Computed values

Crystal  Symmetry  System  Method  Result  measured
CuCo2F9  C2  -  r2SCAN+U and HSE06  ion-clamped dielectric constant 3.23; ionic part of the relative permittivity 4.46; real part of the refractive index 1.80; optical anisotropy Δn 0.018; normal-incidence reflectance below the band gap 0.081; electronic polarizability α$_e$ 16.5 Å³ per formula unit  -
Ti$_3$VO$_8$  C222  -  r2SCAN+U and HSE06  centre of the most intense infrared absorption band 263 1/cm; maximum IR mode intensity 3359 km/mol; ΣI_IR 21186 km/mol; highest longitudinal-optic (LO) polar mode frequency 822 1/cm  -
calcium nitride chloride (Ca$_2$NCl)  R$\bar{3}$m  at 600 K  r²SCAN  phonon frequency below which 50% of the heat is carried 111 1/cm; phonon frequency below which 90% of the heat is carried 244 1/cm  -
layered alpha-lithium metaaluminate  -  at 300 K  r²SCAN  lattice thermal conductivity 24 W/(m K); phonon thermal conductivity of the isotopically pure crystal 25 W/(m K); κ$_L$ at 100 nm grain size 18 W/(m K); phonon thermal diffusivity 6.8 mm²/s; constant-volume volumetric heat capacity ρc_v 3.50 MJ/(m³ K); anharmonic phonon line width in % of frequency (heat-capacity-weighted average) 1.4  LiAlO2 (P41212): thermal conductivity = 13.5 W/(m K) (300 K, experimental value quoted from Ortiz et al.)
Ru$_2$O$_5$  C2/m  -  r²SCAN  r.m.s. amplitude of vibration of ruthenium parallel to the a axis at 298 K 0.067 angstrom; RMS atomic displacement (Ru, b axis, 298 K) 0.059 angstrom; u$_{rms}$ of Ru along c at 298 K 0.059 angstrom; r.m.s. amplitude of vibration of oxygen parallel to the a axis at 298 K 0.085 angstrom; RMS atomic displacement (O, b axis, 298 K) 0.085 angstrom; u$_{rms}$ of O along c at 298 K 0.083 angstrom  -
BaUSi$_2$O$_8$  Cmcm  -  HSE06  ion-clamped dielectric constant 2.94; real part of the refractive index 1.71; optical anisotropy Δn 0.017; normal-incidence reflectance below the band gap 0.069; electronic polarizability α$_e$ 16.8 Å³ per formula unit  -
NiGaCr$_4$S$_8$  F$\bar{4}$3m  at 300 K  r²SCAN  median MFP of heat-carrying phonons 120 nm; κ-weighted median phonon speed 3.3 km s⁻¹; median τ of heat-carrying phonons 28 ps  -
AgInP$_2$Se$_6$  P$\bar{3}$1c  electron carriers  HSE06 + spin-orbit coupling  S (300 K, doping 1e+18 cm⁻³) -298 uV/K; S (300 K, doping 1e+19 cm⁻³) -123 uV/K; S (300 K, doping 1e+20 cm⁻³) -35 uV/K  -